{"compound": "orthorhombic CoNi₂Si₆", "space_group": "Immm, No. 71", "system": "neutral C at an interstitial site, 36-atom cell", "method": "DFT-r2SCAN", "average DOS within approximately ±0.4 eV of the Fermi level [states/eV per atom]": 0.180}
{"compound": "monoclinic Tl₃AsSe₂S(010) surface", "space_group": "Cm, No. 8", "system": "9.6 Å film", "method": "DFT-r2SCAN", "surface energy per unit area [J/m^2]": 0.24}
{"compound": "Ga3P2As", "space_group": "P3m1", "system": "(11-20) surface, 3.9 Å film", "method": "HSE06@PBE", "electron affinity χ [eV]": 3.42}
{"compound": "orthorhombic ordered In₀.₂Ga₀.₈As(100) surface", "space_group": "Imm2, No. 44", "system": "6.2 Å film", "method": "DFT (LDA)", "surface energy per unit area [J/m^2]": 0.80}
{"compound": "SiSn", "space_group": "P3m1", "method": "DFT-r2SCAN", "a [Å]": 4.253, "c [Å]": 10.40}
{"compound": "CdHgSe2", "space_group": "P3m1", "system": "neutral Se vacancy (next to 1 Cd and 3 Hg), 36-atom cell", "method": "DFT-PBE", "mean outward relaxation of the nearest neighbours around the defect [Å]": -0.103, "maximum host-atom displacement [Å]": 1.753}
{"compound": "monoclinic Sn₇S₂Se₅(100) surface", "space_group": "C2/m, No. 12", "system": "8.4 Å film", "method": "vdW-DF", "surface energy per unit area [J/m^2]": 0.32}
{"compound": "α-Na₂IrO₃", "method": "DFT-PBE", "a [Å]": 5.540, "length of lattice vector b [Å]": 9.571, "c [Å]": 5.643, "mass density [g/cm^3]": 6.742, "average distance from each atom to its closest neighbor [Å]": 2.142, "angle β between the conventional lattice vectors a and c [deg]": 109.5, "observed": "a = 5.427, b = 9.395, c = 5.614 Å (monoclinic honeycomb, single crystal, x-ray diffraction, on the paper's own axes)"}
{"compound": "tetragonal Fe₇CoNi₆", "space_group": "P4/mmm, No. 123", "method": "DFT-PBEsol", "average DOS within approximately ±0.4 eV of the Fermi level [states/eV per atom]": 0.959, "spin polarization P close to the Fermi level [%]": -19.02, "largest local spin magnetic moment μ_spin [Bohr magnetons]": 2.504}
{"compound": "trigonal ordered MoSSe₀.₅Te₀.₅", "space_group": "P3m1, No. 156", "system": "neutral Mo-on-Se antisite defect, 24-atom cell", "method": "rev-vdW-DF2", "total spin moment ms of the cell [Bohr magnetons]": 1.999, "largest local spin magnetic moment μ_spin [Bohr magnetons]": 1.559}
{"compound": "TaSbO5", "space_group": "Pm", "method": "PET-MAD-S 1.6 (machine-learned potential)", "volume per atom [A^3/atom]": 13.7}
{"compound": "tetragonal ordered Hf₀.₅Ti₀.₅O₂(110) surface", "space_group": "I4₁md, No. 109", "system": "9.4 Å film", "method": "HSEsol", "calculated Eg^dir [eV]": 4.569}
{"compound": "TaWS2Se2", "space_group": "P3m1", "method": "DFT-PBE", "average DOS within approximately ±0.4 eV of the Fermi level [states/eV per atom]": 0.349}
{"compound": "monoclinic ordered Sn₀.₅Ge₀.₅S₀.₅Se₀.₅", "space_group": "Pm, No. 6", "system": "In-for-Ge substitution (next to 3 S), 1 in 8", "method": "r2SCAN+rVV10", "a [Å]": 4.571, "length of lattice vector b [Å]": 3.865, "c [Å]": 11.01, "⟨d⟩ from the doped site to its 3 NNs [Å]": 2.683, "atomic volume change ΔΩ/Ω0 [%]": 0.273}
{"compound": "trigonal ordered Ta₀.₇₅Nb₀.₂₅SiC₂", "space_group": "P3m1, No. 156", "system": "neutral Ta vacancy (site 1 of 3), 48-atom cell, from the pure elements", "method": "DFT-PBE", "E_f [eV]": 4.20}
{"compound": "alpha-Ga₂O₃(0001) surface", "space_group": "R3̄c, No. 167", "system": "6.7 Å film", "method": "DFT-PBE", "electron affinity χ [eV]": 4.17, "observed": "Ga2O3 (β): electron affinity 4 eV (bulk)"}